Calculated properties

Sc2GeSiO7 in Cm, +3% shear strain between [010] and [001] by DFT-PBE -> conduction-band effective mass 2.40 m_e
TaNb3As2P2 in Pmm2, -1.2% biaxial strain in the (001) plane by DFT-PBEsol -> average volume per atom 16.1 Å³/atom
4H-carborundum in P63mc, initial space group P63mc, form 1 by DFT-PBE -> formation energy per atom -0.24 eV atom⁻¹ [experimental value: formation enthalpy = -66.6 kJ/mol (4H)]
WMoN2 in P-3m1, uniaxial [0001] strain of +1.5% by PW91 -> mean density of states in a window of roughly ±0.2 eV centred on EF 0.462 states/eV per atom, average vF 7.153 10⁵ m/s
anti-ThCr2Si2-type La2BiO2 by r2SCAN+rVV10 (remark: doubtful: it includes the strain energy of another functional's geometry) -> formation energy per atom -3.01 eV atom⁻¹
Hf2TiMoSi4 in Pmmm, under 9 GPa pressure by PET-OMAD-S (machine-learned potential) -> average volume per atom 14.7 Å³/atom
Mo4SeTe7 in P3m1, +1.5% biaxial strain in the (0001) plane by rev-vdW-DF2 -> strain perpendicular to the (0001) plane -0.761 %
Ru2PtNi in P3m1 by DFT-PBE -> ρλ along the c-axis 7.157 10⁻¹⁶ Ω m²
orthorhombic ferrous disulfide, (001) in-plane biaxial strain of +2% by DFT-HSE06 -> calculated Eg^dir 2.677 eV
Ta2NbSi6 in C222, at 2.5 GPa by DFT-PBEsol -> DOS at the Fermi level 0.356 states/eV per atom
Mg2GeSiN4 in Pc by rSCAN (remark: doubtful: it includes the strain energy of another functional's geometry) -> formation energy per atom -1.09 eV atom⁻¹
Sr2ZrRuO6 in I4/m, uniaxial [100] strain of +3.6% by AM05 -> magnetization M 0.20 μ_B/atom
MnSiN2 (manganese silicon nitride) in Cm, uniaxial [001] strain of -4.5% by DFT-PBE -> magnetization M 0.00 μ_B/atom
Ga3AlPAs3 in Amm2, -0.8% uniaxial strain along [010] by DFT (LDA) -> conduction-band effective mass 0.07 m_e
WCoSi in Pnma by DFT-PBEsol -> average volume per atom 12.3 Å³/atom
EuBaHfTiO6 in F-43m, in the EuSrHfTiO6 lattice by DFT-PBE -> calculated bandgap energy 0.00 eV
MnFePtNi9 in P4mm, (110) in-plane biaxial strain of +2% by revPBE -> mean density of states in a window of roughly ±0.4 eV centred on EF 1.125 states/eV per atom, spin polarisation near the Fermi level -44.58 %, maximum site-projected spin moment 3.346 μB
baddeleyite-type hafnium(IV) oxide, (001) in-plane biaxial strain of +2%, no out-of-plane cell relaxation by mBJ -> calculated bandgap energy 5.54 eV [experimental value: unstrained HfO2 (monoclinic, P21/c): band gap = 6.0 eV (approximate)]
Co4NiGe10 in I4/mmm, in the Co4NiSi10 lattice by DFT-PBEsol -> average nearest-neighbor distance 2.297 Å, mean bond length between the Ge site and its 4 nearest neighbours 2.304 Å
MgZnSc4O8 in F-43m by MACE-MPA-0 (machine-learned potential) -> shear modulus (VRH average) 70.24 GPa, Hill Young's modulus EH 182.1 GPa, elastic modulus C11 217.8 GPa, elastic modulus C12 114.4 GPa, elastic modulus C44 86.25 GPa, Voigt-Reuss-Hill Poisson ratio ν_VRH 0.296
ZrMoGeSi3 in Amm2, uniaxial [100] strain of -2.25% by PET-OMAD-S (machine-learned potential) -> strain energy Es 5.763 meV atom⁻¹, applied uniaxial stress (σ > 0 for tension) -5.462 GPa
HfSn3S8 in P-4m2, under 4.5 GPa pressure by HSE03 -> calculated bandgap energy 0.20 eV
MgAl in R-3m, uniaxial [1-100] strain of -1% by PET-OMat-S (machine-learned potential) (remark: without LO-TO splitting) -> ω_max(Γ) 287 1/cm
VSeTe, atomically thin sheet, ε_biax = -0.5% in plane by AM05 -> valence band maximum below the vacuum level 5.13 eV
LiZnPS4 in I-4, at 0.5 GPa by MACE-MPA-0+D3(BJ) (machine-learned potential) -> average volume per atom 20.0 Å³/atom [experimental value: LiZnPS4 (I-4) at ambient pressure: volume = 20.96 Å³/atom (diffraction)]
MgCl2 (anhydrous magnesium chloride) in P42/mnm, (001) in-plane biaxial strain of +2%, no out-of-plane cell relaxation by DFT-PBEsol -> harmonic mean of the directional hole effective masses 1.670 m_e
β-Zn2P2O7 in C2/m, at 3 GPa by DFT-PBE -> conduction-band effective mass 0.42 m_e
InAlP2 in P-4m2, +2% biaxial strain in the (001) plane, other dimensions held by DFT-PBEsol -> lowest q = 0 optical phonon frequency ν_opt (minus sign if imaginary) 61.77 1/cm
Pb3SnTi2O9 in Cm by DFT (LDA) -> formation energy per atom -2.31 eV atom⁻¹
Sr2HfNbO6 in P4/mmm by DFT-PBEsol -> ρ 6.743 g/cm^3, average nearest-neighbor distance 2.189 Å, unit cell dimension a 4.055 Å, lattice constant c 8.128 Å, mean bond length between the Nb site and its 6 nearest neighbours 2.021 Å
Li2PNO2 in Cmc21, (010) in-plane biaxial strain of +3%, no out-of-plane cell relaxation by DFT-PBEsol (remark: doubtful) -> harmonic mean of the directional hole effective masses 5.497 m_e
Al2AsSb in R3m by DFT-PBEsol -> formation energy per atom -0.24 eV atom⁻¹